DFT results

ZrLaSbO6 (No. 149) was studied in SevenNet-l3i5 (machine-learned potential), where its bulk modulus B equals 122 GPa.
Within DFT (LDA), AuPtTaMg (No. 119) is found to have a density of states within about 0.4 eV of the Fermi energy of 0.582 states/eV per atom.
When V2MoO8 (Cmm2) is measured, a = 3.62, b = 19.4, c = 4.13 Å (diffraction, on the paper's own axes). V2MoO8 (Cmm2) (+1.5% uniaxial strain along [100]) was studied in DFT-r2SCAN (remark: doubtful), where its cell parameter along the b axis equals 19.13 Å, its lattice parameter c equals 4.042 Å and its shortest Mo nearest-neighbour distance equals 1.704 Å.
Al2GeSe (No. 122) (biaxially strained by -0.8% in the (001) plane) was studied in DD-r2SCANH, where its theoretical electronic band gap equals 1.87 eV.